Calculated properties

Crystal & Symmetry & System & Theory & Remark & Volume [Å3/atom] & experiment \\
\hline
InBiTe$_{2}$ & R-3m & - & N12 & - & 33.3 & - \\
BaCdBiH & P4/nmm & - & r2SCAN+D4 & - & 26.2 & - \\
CsAuHgTeSe & Pmma & 2/2 superlattice & PBEsol & - & 33.2 & - \\
tetragonal YC2 & I4/mmm & - & r2SCAN-L & - & 13.8 & volume 13.95 Å³/atom (diffraction) \\
3R-niobium disulfide & R3m & - & HSE06+D3(BJ) & - & 18.1 & - \\
Ta$_{4}$ReWMn$_{2}$ & Pmm2 & - & PET-OMat-S (machine-learned potential) & - & 15.6 & - \\
RhAuCd2In2 & P4mm & 1 + 1 superlattice & r2SCAN-L & - & 22.7 & - \\
YLuBiO$_{2}$ & Cmmm & 1/1 superlattice & PBEsol & - & 19.1 & - \\
AgAu & Pmma & 3/3 superlattice & EAM (force field) & - & 17.0 & - \\
NbW$_{2}$Al & P4/mmm & - & r2SCAN & - & 16.1 & - \\
FeNiZn$_{4}$Cd$_{2}$ & P4/mmm & - & PET-OMat-S (machine-learned potential) & - & 15.2 & - \\
W$_{3}$Sn & Pm-3n & - & PBEsol & - & 16.5 & - \\
Ti4Zn2ON & C2/m & 2 + 2 superlattice & PBEsol & - & 12.3 & - \\
Ba$_{2}$Mg$_{4}$Au$_{2}$ZnCd & P4mm & 1/1 superlattice & HSE06 & - & 27.0 & - \\
HfCo4Zn & F-43m & - & HSE06 & doubtful & 13.7 & - \\
HfV2P & Cmcm & - & PBEsol & - & 14.5 & - \\
KGaOS & Pmm2 & - & SevenNet-0 (machine-learned potential) & - & 21.2 & - \\
Ba$_{3}$PtPd$_{4}$Au$_{4}$ & C2/m & 1/1 superlattice & r2SCAN & - & 21.6 & - \\
Ti$_{2}$RuIr & Fm-3m & - & r2SCAN & - & 14.6 & - \\
Pd$_{2}$AlCu & P4/mmm & 1/1 superlattice & HSE06 & - & 13.7 & - \\
SrLaAu$_{4}$Sn$_{4}$ & P4mm & 1/1 superlattice & r2SCAN & - & 24.9 & - \\
LaCoIn$_{2}$Bi & P4/mmm & - & PET-OMat-S (machine-learned potential) & - & 26.2 & - \\
VRuCoPt & Pmmm & - & PBEsol & - & 12.7 & - \\
Cu$_{2}$InAlS$_{2}$TeSe & P1 & 3/3 superlattice & PET-MAD-S 1.6 (machine-learned potential) & - & 22.6 & - \\
NbNiPt & Pmmn & 2 + 2 superlattice & SevenNet-0 (machine-learned potential) & - & 14.7 & - \\
ZrSnO$_{4}$ & P-4m2 & 1/1 superlattice & BEEF-vdW & - & 12.0 & - \\
WAl$_{5}$ & P6$_{3}$22 & - & EAM (force field) & - & 16.9 & - \\
zinc-blende ZnSe & F-43m & - & BLYP & - & 25.3 & volume 22.76 Å³/atom (diffraction) \\
B2 PdAl & Pm-3m & - & rev-vdW-DF2 & - & 14.4 & - \\
Ti2Ge & I4/mcm & - & r2SCAN & - & 16.2 & - \\
Li$_{2}$Lu$_{2}$Pd$_{2}$SiGe & P3m1 & 3/3 superlattice & SevenNet-0 (machine-learned potential) & - & 16.4 & - \\
In$_{2}$BPBi$_{2}$ & I-4m2 & - & r2SCAN & - & 28.0 & - \\